Computed values

[PBEsol+U] tetragonal O4 Te3 U4 (I4/mmm, No. 139), +4.5% uniaxial strain along [001] (remark: doubtful): density of states within about 0.4 eV of the Fermi level = 0.647 states/eV per atom, spin polarisation near the Fermi level = 88.12 %
[SG4] triclinic S6 Sn1 Ta2 (P1, No. 1), P1 order (remark: doubtful: it includes the strain energy of another functional's geometry): energy relative to the C2/m order = 32.59 meV/atom
[DFT-r2SCAN] orthorhombic Ag1 Au1 Pd1 Sn1 (Ama2, No. 40): energy of formation = -0.17 eV/atom
[DFT-r2SCAN] thortveitite (Sc2Si2O7) (C2/m, No. 12), at 10 GPa: lattice constant a = 6.440 Å, lattice constant b = 8.286 Å, lattice constant c = 4.617 Å, density = 3.557 g/cm³, mean distance to the nearest neighbour = 1.691 Å; vs measured: Sc2Si2O7 (C2/m): a = 6.505, b = 8.501, c = 4.68 Å (295 K, powder X-ray diffraction, on the paper's own axes); Sc2Si2O7 (thortveitite, C2/m) at ambient pressure: density 3.3 g/cm³
[DFT-PBEsol] monoclinic As1 La3 O1 S2 (C2/m, No. 12): calculated smallest direct gap = 0.246 eV
[DFT-r2SCAN] rhombohedral Mg3 S5 Se2 Zn4 (R3m, No. 160): mean electron mass = 0.21 m_e
[SCAN+rVV10] orthorhombic Al1 As1 Ga4 P4 (Imm2, No. 44), +4.5% shear strain between [100] and [010]: mean electron mass = 0.34 m_e
[SevenNet-0 (machine-learned potential)] tetragonal Bi1 Sb1 U1 (P4/nmm, No. 129), +3.6% biaxial strain in the (100) plane: energy relative to the unstrained cell = 9.917 meV/atom, mean in-plane stress, positive in tension = 1.701 GPa
[DFT-r2SCAN] hexagonal Mn1 N2 Si1 (P63/mmc, No. 194), on the lattice of MnCN2: mean distance to the nearest neighbour = 1.739 Å, mean distance from the Si site to its 2 nearest neighbours = 1.626 Å
[MS1] Hf2InN (R-3m), +1% uniaxial strain along [11-20]: density of states within about 0.2 eV of the Fermi level = 0.376 states/eV per atom
[DFT-PBEsol] orthorhombic Pd5 Pt6 Si1 (Cmmm, No. 65), on the lattice of Pt6Ni5Si: density of states within about 0.4 eV of the Fermi level = 0.935 states/eV per atom
[r²SCAN-L] orthorhombic Co2 N1 (Pbcn, No. 60): volume = 9.0 Å³/atom; vs measured: Co2 N1 (Pnnm): volume 9.52 Å³/atom (diffraction)
[DFT-PBEsol] tetragonal B4 N5 Sc1 (I-4, No. 82) (remark: without LO-TO splitting): top optical phonon = 1018 cm-1
[DFT-PBEsol] YSi2 (Cmcm): density of states within about 0.2 eV of the Fermi level = 0.451 states/eV per atom
[DFT-HSE06] rhombohedral Co2 Hg1 Rh1 Sc4 (R-3m, No. 166), -2.4% biaxial strain in the (0001) plane: calculated band gap = 0.00 eV
[DFT-r2SCAN] orthorhombic Co3 Si1 (Pmmn, No. 59): density of states within about 0.2 eV of the Fermi level = 0.982 states/eV per atom, spin polarisation near the Fermi level = -62.98 %, largest spin moment on one atom = 1.463 μB, energy relative to the P63/mmc structure = -16.28 meV/atom